Formula & Space group & Case & Method & Remark & Result & observed \\
\hline
O8RuV3 & Cmmm, #65 & - & PET-OMat-S (machine-learned potential) & doubtful: it relaxed to a cell whose proportions differ from the given one's by over 8% & polycrystalline shear modulus in the Voigt-Reuss-Hill approximation 103.9 GPa; VRH-averaged elastic modulus E 270.0 GPa; Poisson's ratio (Hill) 0.299; longitudinal wave speed c_L in a polycrystal 8.466 km/s; transverse sound velocity v_t of the polycrystalline aggregate 4.530 km/s; θ_D from elastic constants 689.3 K & - \\
NbO8Ta2W & Imm2, #44 & - & PBEsol & - & bulk elastic modulus 270 GPa & - \\
MoN3Ti2 & P-3m1, #164 & - & PET-MAD-S 1.6 (machine-learned potential) & - & volume per atom 9.6 A^3/atom & - \\
BiLiPtRh & F-43m, #216 & - & MACE-MPA-0 (machine-learned potential) & - & ΔE_f -0.28 eV per atom & - \\
GeScBiTe4 & Cmme & - & PBEsol & - & polycrystalline shear modulus in the Voigt-Reuss-Hill approximation 25.23 GPa; VRH-averaged elastic modulus E 64.23 GPa; maximum zone-centre vibrational frequency of the computational cell 222.8 1/cm; configurational energy (I-4m2 ordering taken as zero) -6.989 meV/atom; Poisson's ratio (Hill) 0.273; longitudinal wave speed c_L in a polycrystal 3.526 km/s & - \\
BaCs & C2/m, #12 & - & LDA & - & near-Fermi-level density of states (DOS, window half-width ≈ 0.2 eV) 1.453 states/eV per atom & - \\
hcp Sc & - & - & PBEsol & - & near-Fermi-level density of states (DOS, window half-width ≈ 0.2 eV) 1.937 states/eV per atom; Fermi-surface average of v_F 2.369 10⁵ m/s & - \\
CuInS2 & P63/mmc, #194 & - & PBEsol+U & - & elastic stiffness coefficient c13 52.43 GPa; elastic stiffness coefficient c33 219.1 GPa; elastic stiffness coefficient c44 0.45 GPa; Poisson's ratio (Hill) 0.423 & - \\
ordered W0.5Mo0.5S1.5Se0.5 & P3m1, #156 & - & r2SCAN & doubtful: it includes the strain energy of another functional's geometry & ΔE_f -0.86 eV per atom & - \\
ordered TiTaSi1.5Ge0.5 & Pmm2, #25 & - & PBE & - & calculated energy gap 0.00 eV & - \\
LaRhSi3 & I4mm, #107 & +3.6% [100]/[001] shear strain & PBE & without LO-TO splitting & top zone-centre optical mode 356 1/cm & - \\
NbSi2Ti & P4/mmm, #123 & - & PBE & - & ΔE_f -0.34 eV per atom & - \\
Ge7Pb & Pmm2, #25 & - & MACE-MPA-0 (machine-learned potential) & - & bulk elastic modulus 60 GPa & - \\
HfMnO6Sr2 & P4/mmm, #123 & -1.2% equibiaxial strain in (001) & PET-OMat-S (machine-learned potential) & not the ground state & strain energy 4.034 meV/atom; average of the two in-plane principal stresses (tension taken as positive) -4.213 GPa & - \\
MgO2Sn & P4mm, #99 & 2 GPa & PBE+D3(BJ) & - & volume per atom 15.9 A^3/atom & - \\
ferroelectric LiNbO3 & - & -2.4% equibiaxial strain in (11-20) & PET-MAD-S 1.6 (machine-learned potential) & - & volume per atom 10.2 A^3/atom & unstrained LiNbO3 (R3c): volume 10.62 Å³/atom (293 K, diffraction) \\
Ag3AuGaIn3 & Amm2, #38 & - & PET-OMat-S (machine-learned potential) & - & ΔE_f -0.04 eV per atom & - \\
As3B2Ga4N3 & Cm, #8 & - & MS2 & - & near-Fermi-level density of states (DOS, window half-width ≈ 0.4 eV) 0.202 states/eV per atom & - \\
wurtzite CSi & - & hexagonal wurtzite as starting point & PBE & doubtful: it includes the strain energy of another functional's geometry & relative energy vs. the R3m polymorph 4.45 meV/atom & - \\
Ga3LuO6 & Cm, #8 & - & PBE+D3(BJ) & - & calculated lowest direct band-gap energy E_dir 2.067 eV & - \\
Te & Pm-3m & -2% uniaxial strain along [110] & r2SCAN & - & mass density 6.566 g/cm³; nearest-neighbor distance averaged over all atoms 3.182 Å; minimum first-shell coordination distance d_min of Te 3.182 Å; longest center-to-vertex distance in the Te coordination polyhedron 3.189 Å; avg. transverse strain ε_T 0.881 % & unstrained Te (hexagonal chains, P3121): density 6.25 g/cm³ (298 K) \\
ordered Mg0.75Zn0.25O & P4/mmm, #123 & -3.6% [001] uniaxial strain & vdW-DF-cx & - & volume per atom 9.5 A^3/atom & - \\
tetragonal HfO2 & - & - & LDA & - & min. optical phonon freq. at Γ (imag. as negative) 109.3 1/cm; average high-frequency dielectric constant 5.170; directionally averaged long-wavelength refractive index 2.274; signed birefringence (n_ε − n_ω) -0.096 & HfO2 (phase not stated): electronic permittivity 4 (from refractive index squared), refractive index 2.08 (at 600 nm, 298 K) \\
SrCaHf2O6 & P4/mmm & - & PBEsol & - & calculated lowest direct band-gap energy E_dir 3.795 eV & - \\
Mn2P & P-62m, #189 & - & SevenNet-0 (machine-learned potential) & - & ΔE_f -0.54 eV per atom & - \\
ordered Cd0.25Hg0.25Zn0.5S & P3m1, #156 & - & GW (G₀W₀@PBE) & - & calculated lowest direct band-gap energy E_dir 1.230 eV & - \\
O5SnW & I4mm, #107 & - & HSE06 & - & calculated lowest direct band-gap energy E_dir 3.737 eV & - \\
Cl3Zr & P63/mcm, #193 & +1% equibiaxial strain in (11-20) & PBEsol & doubtful & near-Fermi-level density of states (DOS, window half-width ≈ 0.2 eV) 0.413 states/eV per atom & - \\
BiFe2LaO6 & R32, #155 & -2.4% equibiaxial strain in (0001) & PBEsol & - & net magnetization 0.56 Bohr magnetons per atom & - \\
La3O6Ti & Pm, #6 & - & MACE-MPA-0 (machine-learned potential) & - & bulk elastic modulus 110 GPa & - \\
AsSbSeTe2 & Cm, #8 & - & PET-MAD-S 1.6+D3(BJ) (machine-learned potential) & - & polycrystalline shear modulus in the Voigt-Reuss-Hill approximation 18.43 GPa; VRH-averaged elastic modulus E 46.50 GPa & - \\
Co7Mo3Ti3 & R3m, #160 & - & r2SCAN+rVV10 & - & ΔE_f -0.05 eV per atom & - \\